First-principles data

MACE-MPA-0 (machine-learned potential) predicts that Mn2Co3Al (P-3m1) has an atomic volume of 12 A^3/atom.
rVV10 predicts that C₁₆H₆S₆ (#15) (under 0.5 GPa pressure) has an atomic volume of 12 A^3/atom. Experimentally, C16H6S6 (C2/c) at ambient pressure has a volume of 12.73 Å³/atom (160 K, diffraction).
PBEsol gives perovskite SrVO₃ (+2.25% shear, axes [110] and [001]) (remark: doubtful: the k-mesh, or the interpolation on it, may be too coarse) a magnetization M of 0.1 Bohr magnetons per atom.
HSE06 predicts that Cd₃Zn₃S₂Te₄ (#156) has a ΔEf of -0.6 eV/atom.
r²SCAN predicts that La2NiO4 (I4/mmm) (+2% biaxial strain in the (001) plane) has a lattice strain Δd/d0 of the (001) planes of -1.503 %.
HSE06 gives gupeiite (triiron silicide) a magnetization M of 2.1 Bohr magnetons per atom. When Fe3Si (Fm-3m) is measured, the saturation moment per atom is 1.2 μB (DO3, extrapolated to 0 K).
PET-MAD-S 1.6 (machine-learned potential) gives Au2SnTe3 (Cmc21) (remark: without LO-TO splitting) a top zone-centre optical mode of 173 1/cm.
r²SCAN gives ReW₃O₁₂ (#229) an atomic volume of 14 A^3/atom.
PBEsol+DMFT gives inverse Heusler Mn₂CoGe (#216) (+1.2% uniaxial deformation along [110]) a highest long-lived on-site d-electron moment in the paramagnetic (PM) phase of 2.791 μB and an instantaneous d-shell moment (maximum over sites) of 3.113 μB.
PBEsol predicts that Ag₅Pd₃ (#10) has a lowest Γ-point phonon frequency excluding acoustic modes (imaginary reported as negative) of 85.22 1/cm.
r²SCAN gives Fe3NiS6 (R-3) (remark: doubtful) a density of 4.312 g/cm³, a mean NN distance of 2.288 Å, a cell parameter a of 5.816 Å, a unit-cell edge length c of 16.51 Å and a mean distance between the iron site and the 6 closest atoms of 2.333 Å.
HSE06+D3 gives C₇H₇BrN₂S (#2) a cell parameter a of 5.385 Å, a unit-cell parameter b of 8.519 Å, a unit-cell edge length c of 9.714 Å, a density of 1.778 g/cm³, a mean NN distance of 1.190 Å and a shortest bond length from Br to its first coordination sphere of 1.887 Å. In experiments on it, a = 5.531, b = 8.532, c = 9.425 Å (single crystal, 100 K, single-crystal X-ray diffraction, on the paper's own axes).
PET-OMat-S (machine-learned potential) predicts that Mg₂ScWO₆ (#146) (ordered, space group R3, 25% unlike pairs) has a ΔE relative to the R3 ordered structure (100% unlike pairs) of 0.884 meV/atom.
rVV10 predicts that C₃H₃ClN₂O₃ (#11) has an atomic volume of 11 A^3/atom.
HSE06 gives Au₂AgSn₄ (#166) a K0 of 71 GPa.
r²SCAN+rVV10 predicts that CBr₃F₃Ge (#12) (under 4 GPa pressure) has an average electron effective mass of 1.32 m_0.
HSE06 predicts that LuAu₂ (#191) (+3.6% uniaxial deformation along [0001]) has a mean density of states in a window of roughly ±0.2 eV centred on EF of 0.488 states/eV per atom and an average vF of 7.278 10⁵ m/s.
PBEsol predicts that GeSi8C (R3m) (-1.5% uniaxial strain along [11-20]) has an atomic volume of 18 A^3/atom.
r²SCAN predicts that Ge₅Si₂ (#160) (under 6 GPa pressure) has a hole effective mass (harmonic mean over directions) of 0.133 m_0.
WC gives Cu2Bi2O7 (C2/m) (remark: doubtful: it includes the strain energy of another functional's geometry) a ΔEf of -0.5 eV/atom.
r²SCAN+rVV10 gives C₂As₂Te₃ (#62) an atomic volume of 29 A^3/atom.
r²SCAN gives HfTiP (#189) (+0.5% uniaxial deformation along [11-20]) a cell parameter a of 6.773 Å, a unit-cell edge length c of 3.613 Å, a density of 8.904 g/cm³, a mean NN distance of 2.585 Å, a shortest bond length from Hf to its first coordination sphere of 2.731 Å and a largest Hf–ligand distance in the first coordination shell of 3.028 Å.
HSE06 predicts that Cr2AlC (R3m) has a K0 of 217 GPa. When Cr2AlC (P63/mmc) is measured, the bulk modulus is 138 GPa (polycrystal, ultrasonic speeds of sound).
r²SCAN gives Mg₃Cu₂Zn₂P₄ (#164) (-1.6% uniaxial deformation along [11-20]) an average lateral strain of 0.504 %.
r²SCAN predicts that IrHgTe₄ (#10) has a mean density of states in a window of roughly ±0.2 eV centred on EF of 0.430 states/eV per atom.
mBJ predicts that LaBiO₃ (#12) has a hole effective mass (harmonic mean over directions) of 2.683 m_0.
HSE06+D3(BJ) predicts that C₆H₁₅N₃O₇ (#4) (under 1.5 GPa pressure) has a lowest Γ-point phonon frequency excluding acoustic modes (imaginary reported as negative) of 43.30 1/cm.
PBEsol gives Gd₂MoO₂ (#139) (lattice parameters set to Gd₂BiO₂ values) a magnetization M of 3.6 Bohr magnetons per atom.
HSE06+D3 gives C₂H₈N₂ (#14) (under 3 GPa pressure) a cell parameter a of 4.710 Å, a unit-cell parameter b of 4.837 Å, a unit-cell edge length c of 6.735 Å, a density of 1.374 g/cm³, a mean NN distance of 1.054 Å and a shortest bond length from C to its first coordination sphere of 1.091 Å. In experiments on C2H8N2 (P21/c), a = 5.102, b = 7.197, c = 5.535 Å (274 K, X-ray diffraction, on the paper's own axes).
PBEsol predicts that Cs4Li3AgTi2Te8 (C2) (+2% biaxial strain in the (001) plane) has an atomic volume of 36 A^3/atom.
HSE06 gives MnCN2 (P-6m2) (on the lattice of FeCN2) (remark: doubtful) a calculated Eg of 1.6 eV. Measurements on unstrained MnCN2 (R-3m) find a band gap of 3.4 eV (powder, 295 K, N K-edge X-ray emission and absorption).
HSE06 gives MgPb₃S₃Se (#47) a calculated Eg of 0.4 eV.